First-principles data

DFT (r2SCAN) gives CsMgCrF6 in Imma a magnetization M of 0.33 μB/atom.
rev-vdW-DF2 predicts that monoclinic LiInO in C2/m, #12 (at 4 GPa) has a density of electronic states g(E) within roughly 0.4 eV on either side of the Fermi level of 0.139 states/eV per atom.
DFT (PBEsol) gives rhombohedral WHfCSi in R3m, #160 (biaxial ε_∥ = -2%, (0001) plane) a density of electronic states g(E) within roughly 0.2 eV on either side of the Fermi level of 0.563 states/eV per atom, a mean carrier speed at the Fermi energy of 4.067 10⁵ m/s, a strain energy per atom of 7.952 meV/atom and an average in-plane normal stress (+ tensile, − compressive) of -4.460 GPa.
PET-OMAD-S+D3(BJ) (machine-learned potential) predicts that hexagonal LiCsS in P63/mmc, #194 has a formation enthalpy of -1.31 eV per atom.
MACE-MPA-0 (machine-learned potential) gives rhombohedral Nb2TaVN4 in R-3m, #166 a K_0 of 279 GPa.
DFT (PBEsol) predicts that trigonal Sn4CdMgO6 in P3m1, #156 has a volume per atom of 16.8 Å³/atom.
DFT (PBEsol) predicts that hexagonal Ti6BSi2 in P-62m, #189 (biaxial ε_∥ = +0.8%, (0001) plane) has an ε_zz (z normal to the (0001) plane) of -0.672 %.
PBE+D3(BJ) gives trigonal Ga3InSe2S2 in P3m1, #156 an electron band mass of 0.13 m0.
PBE+rVV10L gives monoclinic Cr2WB3 in C2/m, #12 a calculated energy band gap of 0.00 eV.
DFT (PBE) predicts that rhombohedral ordered NiGe0.25Si0.75 in R3, #146 ([1-100] axis strained uniaxially by +1.2%) has a density of electronic states g(E) within roughly 0.2 eV on either side of the Fermi level of 0.380 states/eV per atom, a strain energy per atom of 0.586 meV/atom and a uniaxial stress (tension positive) of 1.393 GPa.
PBE+U gives MgZnCr3O8 in P63mc an a of 5.868 angstrom and a c lattice constant of 9.515 angstrom.
DFT (r2SCAN) gives double perovskite TaYBa2O6 in Fm-3m, #225 (uniaxial ε_[110] = +2%, ε_⊥ = 0) a calculated energy band gap of 3.81 eV. Experimentally, unstrained TaYBa2O6 (Fm-3m) has a band gap of 4.6 eV (powder, diffuse reflectance).